{"compound": "intermetallic TiWMoNi", "space_group": "F-43m", "method": "LDA", "bulk modulus K [GPa]": 248}
{"compound": "HfMo2", "space_group": "Fd-3m", "method": "PET-OMAD-S (machine-learned potential)", "polycrystalline longitudinal elastic wave velocity v_l [km s⁻¹]": 4.584, "transverse sound velocity v_t of the polycrystalline aggregate [km s⁻¹]": 2.007, "θ_D from the mean sound velocity [K]": 259.6}
{"compound": "C11b Hf2Cu", "method": "PET-OMAD-S (machine-learned potential)", "formation energy per atom [eV per atom]": -0.2}
{"compound": "rock-salt LaSe", "space_group": "Fm-3m", "system": "+1.5% biaxial strain in the (001) plane, other dimensions held", "method": "PBEsol", "remark": "without LO-TO splitting", "top zone-centre optical mode [cm⁻¹]": 187}
{"compound": "BaSi", "space_group": "Cmcm", "method": "PBE", "formation energy per atom [eV per atom]": -0.4, "expt.": "formation enthalpy = -100 kJ/mol (give or take 0.03, by Knudsen effusion)"}
{"compound": "perovskite MgCNi3", "system": "-1% isotropic strain within the (001) plane", "method": "LDA", "atomic volume [A^3/atom]": 10}
{"compound": "CuAu-ordered GaAlAs2", "system": "-0.8% strain applied along the [001] axis", "method": "CHGNet 0.3.0 (machine-learned potential)", "atomic volume [A^3/atom]": 24}
{"compound": "half-Heusler ScPdSb", "space_group": "F-43m", "method": "PET-OMAD-S (machine-learned potential)", "atomic volume [A^3/atom]": 21}